BeHgS5Zn3 (Imm2) / SCAN+rVV10 / formation enthalpy: -0.85 eV/atom
Ag6O7Si2 (P2/c), +1.5% [010] uniaxial strain / r2SCAN / mean atomic volume: 13.5 Å3/atom [measured: unstrained Ag6O7Si2 (P2/c): volume = 13.57 Å³/atom (diffraction)]